Calculated properties

r2SCAN+rVV10 run on AgAu2TaTe4 (P4/n) finished: average volume per atom = 37.9 A^3/atom
r2SCAN run on AgSbO3 (No. 167), (11-23) facet finished: E_surf = 1.03 J/m^2
r2SCAN run on BiMgTe (No. 166) finished: average volume per atom = 35.8 A^3/atom
r2SCAN+rVV10 run on β-SrCN2 (No. 166) finished: theoretical band-gap energy = 3.46 eV
HSE06 run on ScCrO4 (No. 141) finished: heat of formation = -2.44 eV/atom
a learned potential, on slabs that it relaxed and DFT didn't run on Ge3O5(OH)2 (C2) finished: area-weighted surface energy of the Wulff shape (MLIP-relaxed slabs, no DFT relaxation) = 0.37 J/m^2, surface area share of the dominant form in the equilibrium morphology (slabs relaxed by ML potential, not DFT) = 83 %, flatness of the Wulff polyhedron based on surface slabs relaxed only with a machine-learned force field = 7.89, elongation of the Wulff polyhedron based on surface slabs relaxed by a machine-learned force field instead of DFT = 1.28, sphericity of the equilibrium crystal shape from slabs relaxed with a machine-learning potential rather than DFT = 0.46
r2SCAN run on AlB2-type YB2 (P6/mmm), (21-31) surface finished: work function Φ = 2.92 eV
r2SCAN run on Sc10RuRhPd6CuHg (No. 129) finished: heat of formation = -0.79 eV/atom
r2SCAN run on Ni13Si3 (No. 229) finished: signed spin polarisation of the current (majority +, minority −) = 33 %, smallest unscreened plasma frequency for any polarisation direction = 3.34 eV, largest principal plasma frequency = 3.34 eV, resistivity–mean free path product = 12.6 10⁻¹⁶ Ω m², minimum ρλ over the transport axes = 12.6 10⁻¹⁶ Ω m², resistivity × electron MFP, worst axis = 12.6 10⁻¹⁶ Ω m²
r2SCAN+rVV10 run on LiGdGe30Te24Se8 (No. 1) (remark: the magnetic order is undecided) finished: site magnetic moment (max.) = 7.02 μB, saturation magnetic polarisation J_s = 0.05 T, FM stabilisation energy against the most favourable competing order = 0.0 meV per magnetic atom
r2SCAN run on Mn2NiSn (F-43m) finished: magnetic moment = 0.08 Bohr magnetons per atom [measured: Mn2NiSn (alloy, Fm-3m): saturation moment per atom 0.7 μB (3 K, SQUID M(H) extrapolated from 7 T to zero field)]
r2SCAN+rVV10 run on Rb2PdAu2 (No. 64), (010) facet finished: work function Φ = 1.83 eV
r2SCAN run on Zr16Cd5Ga5N8 (No. 187) finished: compression modulus = 135 GPa
r2SCAN run on Co3In6Te (No. 139), (111) facet finished: work function Φ = 4.13 eV
r2SCAN run on ZnSO4 (Pnma) finished: magnetic moment = 0.00 Bohr magnetons per atom
r2SCAN run on Zr2Ni5Rh (No. 38) finished: compression modulus = 191 GPa
r2SCAN+rVV10 run on Mo2S7 (No. 156) finished: average volume per atom = 19.9 A^3/atom
r2SCAN run on Ta5CN4 (No. 166), (01-18) facet finished: E_surf = 2.88 J/m^2
r2SCAN run on MnRuAl2 (No. 225) (remark: the magnetic order is undecided) finished: magnetic moment = 0.84 Bohr magnetons per atom
HSE06 run on WTeSe (No. 58) finished: theoretical smallest direct gap = 1.40 eV, theoretical E_g (with SOC) = 1.13 eV
r2SCAN run on Ca2Ir2In (No. 15), neutral V_Ca, Ca-rich conditions finished: formation energy = 3.74 eV
r2SCAN run on Fe2Al (No. 164) finished: compression modulus = 155 GPa
r2SCAN run on CsSrMnCrN4 (No. 4) finished: heat of formation = -0.56 eV/atom
r2SCAN+rVV10 run on Cd2SbI (No. 122) finished: density ρ = 5.30 g/cm3, ΔE vs. competing phases = 48 meV atom⁻¹, cohesive energy (E_coh) = 1.99 eV/atom